DFT results

DFT-PBE run on beta-lithium phosphate finished: static relative permittivity = 6
DFT-r2SCAN run on NaCl-type tin monosulfide finished: arithmetic mean of the Voigt and Reuss shear moduli = 33.42 GPa, VRH-averaged elastic modulus E = 84.40 GPa, elastic stiffness constant C11 = 144.9 GPa, elastic stiffness constant C12 = 16.54 GPa, elastic stiffness constant C44 = 20.90 GPa, Hill-averaged Poisson ratio = 0.263 [observed: SnS (Pnma): shear modulus = 14.5 GPa (ultrasonic pulse echo), Young's modulus = 39.6 GPa (ultrasonic pulse echo), Poisson's ratio = 0.251 (polycrystal, 97% dense, ultrasonic longitudinal and transverse speeds)]
DFT-PBE run on monoclinic Cr1 Mn1 Si2 in #4, +2% [010] uniaxial strain finished: a = 4.556 Å, cell length b = 4.635 Å, cell length c = 4.564 Å, volumetric mass density = 5.621 g cm⁻³, mean nearest-neighbor separation = 2.315 Å, shortest Mn nearest-neighbour distance = 2.292 Å
DFT-PBEsol run on rutile GeO2 in P42/mnm, at 2.5 GPa finished: atomic volume = 9 Å³ per atom [observed: GeO2 (P42/mnm) at ambient pressure: volume = 9.26 Å³/atom (diffraction)]
vdW-DF-cx run on orthorhombic ordered W0.5Mo0.5O3 in #35 (remark: doubtful) finished: directional harmonic mean hole mass ⟨1/m_h*⟩⁻¹ = 1.703 m_e
SCAN run on AgIn in P4mm, started as P4mm (remark: doubtful: it includes the strain energy of another functional's geometry) finished: enthalpy of formation = 0.0 eV/atom
MEAM (force field) run on tetragonal Fe2 Mn1 Ni9 in #123, +1.5% equibiaxial strain in (110) finished: atomic volume = 11 Å³ per atom
DFT-r2SCAN run on monoclinic ordered NbAs0.5P0.5 in #7, -1% [100] uniaxial strain finished: largest As–ligand distance in the first coordination shell = 2.608 Å, average lateral strain = 0.222 %